Simulation summary

With r²SCAN with spin–orbit coupling, we obtain for monoclinic Na3Sc2(PO4)3 in Cc a r2SCAN gap with the coupling of 5.40 eV.

With r²SCAN, we obtain for V6NiAu in Pm-3 an absorption of a small sphere in water (400 to 700 nm) of 11 μm²/μm³ and an absorption of a small sphere in water (700 to 1350 nm) of 2.8 μm²/μm³.

With r²SCAN+rVV10, we obtain for monoclinic C2H4N4O in P2_1/c a volume of 9 Å³ per atom. As measured, it has a volume of 10.02 Å³/atom (100 K, diffraction).

Calculations on orthorhombic La-Y-Pt compound LaY2Pt4 in Immm with r²SCAN yield a colour CIELAB (L*) of 73, a colour CIELAB (a*) of -1, a colour CIELAB (b*) of -5 and a colour CIELAB (C*) of 5.